When orthorhombic Ge19S22 (Amm2, orthorhombic) is calculated with r2SCAN+D4, the mass density is 3.43 g/cm3 and the decomposition energy (negative if stable) is 31 meV atom⁻¹. When hexagonal Bi3Zr5S (P63/mcm, hexagonal) is calculated with DFT (r2SCAN), the formation enthalpy is -0.77 eV/atom. When hexagonal SiP (P-6c2, hexagonal) is calculated with r2SCAN+rVV10, the formation enthalpy is -0.16 eV/atom. Experimentally, SiP (Cmc21) has a formation enthalpy of -61.9 kJ/mol, or -0.321 eV/atom (298 K). We ran DFT (r2SCAN) on hexagonal PdBa(20-21) (P63/mmc, hexagonal) and found that its surface energy per unit area is 0.65 J/m2. When monoclinic AlLiSiTe4 (Pm, monoclinic) is calculated with DFT (r2SCAN), the net spin moment is 0.00 μ_B/atom. We ran DFT (r2SCAN) on trigonal Pd2CoMn3 (P-3m1, trigonal) and found that its cell volume per atom is 14.0 Å^3/atom. When cubic HgCa2Ge(211) (Fm-3m, cubic) is calculated with DFT (r2SCAN), the workfunction is 3.01 eV. When NiP3 (Im-3) is calculated with DFT (r2SCAN), the cell volume per atom is 14.8 Å^3/atom. As measured, it has a volume of 14.92 Å³/atom (diffraction). When SrAg2SiSe4 (I-42m) is calculated with revTPSS, the formation enthalpy is -0.73 eV/atom. We ran r2SCAN+D4 on Sb2TeS2 (Pnma) and found that its cell volume per atom is 27.9 Å^3/atom. When orthorhombic Pd3Cu2O8 (Pmn21, orthorhombic) is calculated with r2SCAN+U, the formation enthalpy is -0.59 eV/atom. We ran DFT (r2SCAN) on rhombohedral PbCdBaP2 (R-3m, rhombohedral) and found that its formation enthalpy is -0.69 eV/atom. When orthorhombic Fe2SrOS2 (Pmmn, orthorhombic) is calculated with hybrid DFT (HSE06), the computed minimum vertical gap between the valence and conduction bands is 2.52 eV. When rhombohedral Zn4KAs2P(10-14) (R-3m, rhombohedral) is calculated with r2SCAN+rVV10, the ionization potential is 3.66 eV. We ran DFT (r2SCAN) on Ti3AlN (Cmcm) and found that its K_0 is 156 GPa. We ran hybrid DFT (HSE06) on triclinic NbTaZnO6 (P1, triclinic) and found that its optical dielectric constant is 3.89, its minimum optical phonon frequency at q = 0 is 99 cm^-1 and its wavenumber of the highest vibrational mode at the Brillouin zone center with TO–LO splitting is 849 cm^-1. We ran DD-r2SCANH with spin-orbit coupling on rhombohedral InLiSeS (R3m, rhombohedral) and found that its E_g^dir − E_g (DD-r2SCANH) is 0.46 eV. We ran Boltzmann equation in r2SCAN, with Al's mass set to 102.9 on trigonal Rh4Al2O9 (P321, trigonal) (temperature: 300, mass of: Al, mass: 102.9) and found that its κ_l,avg (300 K, BTE, r2SCAN, mass of one element modified) is 17.04 W m-1 K-1, its phonon thermal conductivity κ_ph in the highest-κ direction at 300 K, from the Boltzmann equation with r2SCAN and a modified mass for one element is 18.36 W m-1 K-1, its smallest principal component of the lattice thermal conductivity tensor at 300 K from the Boltzmann transport equation with r²SCAN and a modified mass for one element is 16.39 W m-1 K-1, its κ_L,max/κ_L,min at 300 K (r²SCAN, BTE, mass of one element modified) is 1.12, its mean phonon thermal conductivity of the isotopically pure crystal at 300 K from the Boltzmann transport equation in r2SCAN, with the mass of one element altered is 17.09 W m-1 K-1 and its r²SCAN BTE mode-averaged phonon linewidth normalized by frequency at 300 K with mass substitution on one element is 1.00 %. When tetragonal GaCoV6 (P4/mmm, tetragonal) is calculated with DFT (r2SCAN), the cell volume per atom is 13.2 Å^3/atom. When orthorhombic MgSeO3 (Pnma, orthorhombic) is calculated with r2SCAN+rVV10, the shear modulus is 65 GPa and the modulus of elasticity is 160 GPa. When monoclinic Ti2Tl6O6Se (C2/m, monoclinic) is calculated with r2SCAN+rVV10, the mass density is 7.36 g/cm3, the decomposition energy (negative if stable) is 33 meV atom⁻¹ and the crystal binding energy relative to isolated atoms is 4.64 eV/atom. When TiWO4 (Cmmm) is calculated with r2SCAN+rVV10, the net spin moment is 0.00 μ_B/atom. We ran Boltzmann equation in r2SCAN on monoclinic W3Mg2O8 (Cm, monoclinic) and found that its proportion of κ_L due to wave-like phonon tunnelling at 300 K (Boltzmann equation, r2SCAN) is 2.00 %, its ratio of largest to smallest principal lattice thermal conductivity at 300 K from the phonon Boltzmann equation at the r²SCAN level is 2.69, its lattice thermal conductivity along the least conductive direction at 300 K (BTE, r2SCAN) is 7.19 W m-1 K-1, its average phonon broadening relative to mode frequency at 300 K from the BTE with the r2SCAN functional is 1.20 % and its mean phonon thermal conductivity at 300 K calculated with the r2SCAN functional is 14.1 W m-1 K-1. When Rh2P (Fm-3m) is calculated with r2SCAN, from the Fermi surface, the mean intraband plasma frequency is 6.88 eV.